First-principles data

Calculations on Mg2CuF8 in C2/m with r²SCAN yield a magnetization M of 0.09 Bohr magnetons per atom.
With r2SCAN+rVV10, we obtain for W2V2STe7 in P3m1 ((0001) plane strained biaxially by +2%, remaining dimensions unchanged) a magnetization M of 0.17 Bohr magnetons per atom.
Calculations on Sr2CoB2O6 in C2/m (-1.5% biaxial strain parallel to (001)) with r²SCAN yield a magnetization M of 0.27 Bohr magnetons per atom.
With PBEsol+SOC, we obtain for ScCu2O4 in I41/a a magnetization M of 0.11 Bohr magnetons per atom.
With HISS, we obtain for Mn2Fe3Pd2Ni3 in P4/mmm (in the unit cell of Mn2Fe3Co2Ni3) a magnetization M of 1.90 Bohr magnetons per atom.
Calculations on MgMn3SeTe3 in Amm2 with GAM (remark: not the ground state) yield a magnetization M of 1.88 Bohr magnetons per atom.
Calculations on NpRh2Ge2 in I4/mmm with LDA yield a magnetization M of 0.80 Bohr magnetons per atom.
Calculations on RbCuMnTe2 in I-4m2 (+2.4% uniaxial strain along [001]) with HSE12s yield a magnetization M of 1.00 Bohr magnetons per atom.
Calculations on Na2PdNiO4 in P2/m (magnetic configuration: parallel) with LDA yield a magnetization M of 0.23 Bohr magnetons per atom.
With r²SCAN, we obtain for MnCu3Al2 in Cmmm (external pressure of 8 GPa) a magnetization M of 0.53 Bohr magnetons per atom.
With HSE06, we obtain for NaCrSe2 in P-3m1 (external pressure of 4.5 GPa) a magnetization M of 0.75 Bohr magnetons per atom. In the lab, NaCrSe2 (R-3m) at ambient pressure shows a saturation moment per atom of 0.75 μB (single crystal, in a saturating field, 2 K, SQUID magnetometry).
Calculations on TiAlCr2N4 in Pmm2 (external pressure of 4.5 GPa) with PBEsol yield a magnetization M of 0.59 Bohr magnetons per atom.
Calculations on CsPrS2 in R-3m with HISS yield a magnetization M of 0.50 Bohr magnetons per atom.
Calculations on 1:2 ordered perovskite barium cobalt niobate (strained +6.75% in shear between [0001] and [11-20]) with r²SCAN yield a magnetization M of 0.20 Bohr magnetons per atom. In experiments on unstrained Ba3CoNb2O9 (P-3m1), the saturation moment per atom is 0.14 μB (powder, in a saturating field, 0.64 K, high-field VSM).
Calculations on HfMnIrGe in F-43m (on the lattice of TiMnIrGe) with MS2 yield a magnetization M of 0.00 Bohr magnetons per atom.
Calculations on RuFeP2 in P2_1/m (+1% biaxial strain parallel to (001)) with PBEsol yield a magnetization M of 0.06 Bohr magnetons per atom.